Computed values

InScSe2 in R-3m, no. 166 | hybrid DFT (HSE06) | computed E_g: 0.40 eV
Sr2NH in P-3m1, no. 164 | DFT-PBEsol | computed E_g: 1.74 eV
CdGaAlSSe3 in P1, +2% biaxial strain in the (001) plane, other dimensions held | DFT (r2SCAN) | computed E_g: 2.35 eV
TaScN2 in R3m, no. 160 | sX-LDA (remark: doubtful) | computed E_g: 0.23 eV
Al4SiC4 in P63mc, no. 186, uniaxial strain ∥ [11-20]: +2.25% | DFT (r2SCAN) | computed E_g: 1.21 eV; vs observed: unstrained Al4SiC4 (hexagonal wurtzite-type Al4SiC4, P63mc): band gap = 2.5 eV (phase modulated spectroscopic ellipsometry)
NbLuN2 in P63/mmc, no. 194 | hybrid DFT (HSE06) | computed E_g: 0.51 eV
SnCdAg2Se4 in I-42m, no. 121, +4.5% biaxial strain in (110), no Poisson relaxation | hybrid DFT (HSE06) | computed E_g: 0.64 eV
GaTlCl3F3 in P1, no. 1 | DD-RSH-CAM | computed E_g: 3.85 eV